Computed values

Crystal; Symmetry; Case; experiment; Method; Mean atomic volume [Å3/atom]
Mg3ZnO4 (magnesium zinc oxide); No. 74; -; -; GGA-PBE; 9.7
Ta3W2Ru5 intermetallic; No. 10; biaxial ε_∥ = -1%, (001) plane; -; GGA-PBE; 15.5
TaNbO5 (tantalum niobium oxide); No. 26; biaxial ε_∥ = +1.5%, (010) plane; -; SevenNet-0 (machine-learned potential); 19.1
BaSr2Ti3O9 (barium strontium titanium oxide); No. 164; biaxial ε_∥ = +2%, (11-20) plane; -; rigid-ion Morse (force field); 12.7
PdPt3Ge4 (palladium platinum germanide); No. 6; biaxial ε_∥ = +1.5%, (010) plane; -; GGA-PBE; 17.0
Cd3HgZn2S6; Cm; -; -; GGA-PBE; 24.2
Sc2GaN3 (scandium gallium nitride); No. 139; under uniaxial strain of -3.6% in the [001] direction; -; GGA-PBE; 11.0
Cs2CuF6; Fm-3m; -3% biaxial strain in the (001) plane; unstrained Cs2CuF6 (Fm-3m): volume 19.41 Å³/atom (diffraction); PW91; 19.8
Zn8S7Se; P3m1; +3% uniaxial strain along [0001]; -; PET-OMAD-S (machine-learned potential); 19.9
W4S5Se3; No. 8; Cm atomic arrangement with 50% mixed pairs; -; MACE-MPA-0+D3(BJ) (machine-learned potential); 18.9
LaBiLu2O6; P-3m1; -; -; SevenNet-0 (machine-learned potential); 16.1
B2SbAs; No. 160; -; -; GGA-PBEsol; 15.8
AgCu5Sn2 intermetallic; No. 6; biaxial ε_∥ = -1%, (010) plane; -; GGA-PBEsol; 14.5
Bi2PbZrO6 (bismuth lead zirconium oxide); No. 25; -; -; SCAN; 17.2
SiGe7; No. 25; biaxial ε_∥ = +0.5%, (001) plane; -; MACE-MPA-0 (machine-learned potential); 23.3
In3GaSbAs3; No. 160; -; -; PET-OMat-S (machine-learned potential); 29.7
Fe5Co4Pd intermetallic; No. 83; under uniaxial strain of -2.4% in the [110] direction; -; GGA-PBEsol; 11.4
SnSiGeO6; P1; -1.5% biaxial strain in the (001) plane; -; rigid-ion Morse (force field); 15.7
NbN (niobium nitride); No. 109; -; NbN (Fm-3m): volume 10.57 Å³/atom (diffraction); PET-OMAD-S (machine-learned potential); 10.7
Ti5Se4 (titanium selenide); No. 87; biaxial ε_∥ = +0.75%, (001) plane; -; GGA-PBE; 18.5
wurtzite GaN; P63mc; -1% uniaxial strain along [11-20]; unstrained GaN (P63mc): volume 11.52 Å³/atom (diffraction); GGA-PBE; 11.7
Sn4Hf3GeN8; No. 6; -; -; DFT-LDA; 15.5
WGa2B2 (tungsten gallium boride); No. 44; -; -; GGA-PBEsol; 12.3
CrSb (chromium antimonide); No. 194; at 7.5 GPa; CrSb (P63/mmc) at ambient pressure: volume 19.88 Å³/atom (diffraction); MACE-MPA-0 (machine-learned potential); 19.2
Cs2NaFeF6 (cesium sodium iron fluoride); No. 225; biaxial ε_∥ = -4.5%, (001) plane; unstrained Cs2NaFeF6 (Fm-3m): volume 16.68 Å³/atom (diffraction); SevenNet-0 (machine-learned potential); 16.9
Y3InN4 (yttrium indium nitride); No. 65; -; -; r2SCAN meta-GGA; 14.2
Pt2GeSi; Pmc21; -; -; GGA-PBE; 16.2
cubic Cs3AlF6; -; under uniaxial strain of -0.5% in the [110] direction; unstrained Cs3AlF6 (Fm-3m): volume 20.26 Å³/atom (diffraction); PET-MAD-S 1.6 (machine-learned potential); 19.8
Tm2Mn3Zn3Sn3 intermetallic; No. 38; -; -; GGA-PBE; 20.2
wurtzite AlSb; No. 186; -; AlSb (F-43m): volume 28.86 Å³/atom (diffraction); WC; 29.5
Sn2PtSe6 (tin platinum selenide); No. 164; at 6 GPa; -; PET-OMat-S+D3(BJ) (machine-learned potential); 21.1
PtCu6 intermetallic; No. 166; biaxial ε_∥ = -2%, (0001) plane; -; r2SCAN meta-GGA; 12.0